{"formula": "Ge1 O2 S2 Si1", "sg": "C2", "xc": "DFT-PBEsol", "E_f [eV per atom]": -1.32}
{"formula": "antifluorite Na₂Te", "case": "(110) slab, 10.4 Å film", "xc": "DFT (LDA)", "electron affinity χ [eV]": 2.92}
{"formula": "Cd2SSe", "sg": "P3m1", "case": "(11-20) surface, 6.4 Å film", "xc": "DFT-PBE", "electron affinity χ [eV]": 4.13}
{"formula": "Bi1 Sb3 Se4 Te2", "case": "neutral missing Sb atom (site 3 of 3) in a sheet, 20-atom cell, from the pure elements", "xc": "r2SCAN+D3(BJ)", "remark": "doubtful: it includes the strain energy of another functional's geometry", "E_f [eV]": 2.24}
{"formula": "Ga6PN5", "sg": "Cm", "xc": "DFT-PBEsol", "average volume per atom [A^3/atom]": 12.6}
{"formula": "Fe1 Ni3", "case": "film with its surfaces parallel to the (111) planes, about 10 Å thick", "xc": "revPBE", "D(E) averaged from about 0.2 eV below to about 0.2 eV above EF [states/eV per atom]": 0.815, "near-EF spin polarization [%]": -65.64, "maximum spin magnetic moment on a single atom [Bohr magnetons]": 3.076}
{"formula": "double perovskite Ba₂ScNbO₆", "case": "Ti-on-Nb substitution, 1 in 4", "xc": "DFT-r2SCAN", "remark": "doubtful", "net spin magnetic moment per cell [Bohr magnetons]": 0.320, "maximum spin magnetic moment on a single atom [Bohr magnetons]": 0.027}
{"formula": "CoAuSi2", "sg": "Pmn21", "xc": "PW91", "E_f [eV per atom]": -0.06}
{"formula": "Ge4 S2 Se1 Te1", "sg": "Cm", "case": "(010) slab, 7.9 Å film", "xc": "DFT-PBE", "ionization potential (IP) [eV]": 4.94}
{"formula": "Li1 Rh1", "sg": "P6̄m2", "xc": "DFT-PBE", "D(E) averaged from about 0.2 eV below to about 0.2 eV above EF [states/eV per atom]": 0.766, "average vF [10⁵ m/s]": 4.368}
{"formula": "Hf3 N8 Sn3", "sg": "R3̄m", "case": "neutral missing N atom (next to 2 Hf and 2 Sn), 28-atom cell", "xc": "DFT-PBEsol", "mean outward relaxation of the nearest neighbours around the defect [angstrom]": 0.016, "maximum atomic displacement in the host lattice [angstrom]": 0.160}
{"formula": "Co1 Mo1 Si1", "sg": "F4̄3m", "case": "(110) slab, 5.9 Å film", "xc": "DFT-r2SCAN", "remark": "doubtful: it includes the strain energy of another functional's geometry", "E_surf [J/m^2]": 2.20}
{"formula": "stolzite (PbWO₄)", "xc": "PET-OMat-S (machine-learned potential)", "average volume per atom [A^3/atom]": 15.8, "expt.": "volume = 14.87 Å³/atom (1 K, diffraction)"}
{"formula": "low cristobalite (SiO₂)", "case": "(001) slab, 5.2 Å film", "xc": "DFT-r2SCAN", "ionization potential (IP) [eV]": 7.92, "expt.": "SiO2 (amorphous): ionisation energy = 9.4 eV"}
{"formula": "Bi1 Sb1 Se1 Te2", "sg": "R3m", "case": "nanosheet, 1 layer", "xc": "DFT (LDA)", "remark": "doubtful", "electron affinity χ [eV]": 4.85}
{"formula": "Hf1 N3 Nb1 Zr1", "sg": "I4mm", "case": "(110) slab, 8.9 Å film", "xc": "DFT-PBE", "workfunction [eV]": 2.53}
{"formula": "C4 Ge1 Si5", "sg": "Cm", "case": "neutral missing Si atom (site 5 of 5), 30-atom cell, from the pure elements", "xc": "PET-OMat-S (machine-learned potential)", "E_f [eV]": 0.40}
{"formula": "orthorhombic Sb2Se3", "sg": "Pnma", "xc": "DFT-r2SCAN", "calculated electronic band gap [eV]": 1.03, "expt.": "band gap = 1.2 eV (orthorhombic, 0 K, approximate)"}
{"formula": "AgInBi", "sg": "Imm2", "case": "(100) surface, 6.4 Å film", "xc": "DFT-r2SCAN", "remark": "doubtful: it includes the strain energy of another functional's geometry", "E_surf [J/m^2]": 0.28}
{"formula": "SrSi", "sg": "Cmcm", "case": "(100) surface, 4.7 Å film", "xc": "rev-vdW-DF2", "remark": "doubtful: it includes the strain energy of another functional's geometry", "E_surf [J/m^2]": 0.97}
{"formula": "Ga1 In1 Sb2", "sg": "Cm", "case": "Pb-on-Ga substitution (6-fold site), 1 in 8", "xc": "r2SCAN+rVV10", "remark": "doubtful: it includes the strain energy of another functional's geometry", "energy of substitution [eV]": 0.01}
{"formula": "Al1 N1", "case": "(101̄0) slab, 10.8 Å film", "xc": "DFT-PBEsol", "electron affinity χ [eV]": 3.04, "expt.": "Al1 N1 (P63mc): electron affinity = 1.9 eV"}
{"formula": "La1 Nb2 O8 Y1", "sg": "P2", "xc": "DFT-PBE", "electron band mass [mₑ]": 1.84}
{"formula": "Hf1 Ti3", "sg": "P4/mmm", "case": "Mo-on-Hf substitution, 1 in 8", "xc": "PET-OMat-S (machine-learned potential)", "energy of substitution [eV]": 0.10}
{"formula": "Ge3 O8 Si1", "sg": "C2", "case": "neutral Si antisite on the Ge site (site 1 of 2), 24-atom cell, from the pure elements", "xc": "PBE+D3(BJ)", "remark": "doubtful: it includes the strain energy of another functional's geometry", "E_f [eV]": -3.33}
{"formula": "MnPS3", "sg": "C2/m", "case": "sheet, 1 layer", "xc": "r2SCAN+rVV10", "remark": "not the ground state", "ionization potential (IP) [eV]": 5.71}
{"formula": "BaGeO3", "sg": "P212121", "xc": "DFT-r2SCAN", "a [angstrom]": 4.618, "lattice parameter b [angstrom]": 5.739, "c lattice constant [angstrom]": 12.88, "density [g/cc]": 5.019, "avg. NN distance rNN [angstrom]": 1.926, "min. internuclear distance [angstrom]": 1.725, "expt.": "BaGeO3 (hexagonal): density = 4.73 g/cm³"}
{"formula": "Cr1 F3", "sg": "R3̄c", "xc": "DFT-r2SCAN", "calculated max. energy gap near EF [eV]": 2.231, "calculated energy gap between occupied and unoccupied states [eV]": 2.231}
{"formula": "wurtzite ZnS", "sg": "P63mc", "case": "(10-10) surface, 10.0 Å film", "xc": "GLLB-SC", "calculated direct band gap [eV]": 3.891, "expt.": "bulk ZnS (2H, P63mc): band gap = 3.91 eV (2 K, gap at Gamma)"}
{"formula": "Ge2 Si4 W3", "sg": "C2/m", "case": "(010) slab, 9.1 Å film", "xc": "DFT (LDA)", "calculated electronic band gap [eV]": 0.00}
{"formula": "Hf1 O4 Zn2", "sg": "Fd3̄m", "case": "neutral missing O atom, 28-atom cell", "xc": "HSE06@PBE", "calculated max. energy gap near EF [eV]": 2.862, "calculated energy gap between occupied and unoccupied states [eV]": 2.862}
{"formula": "Nb1 P1", "sg": "I4₁md", "case": "(110) slab, 4.7 Å film", "xc": "DFT-PBE", "remark": "doubtful: it includes the strain energy of another functional's geometry", "E_surf [J/m^2]": 1.97}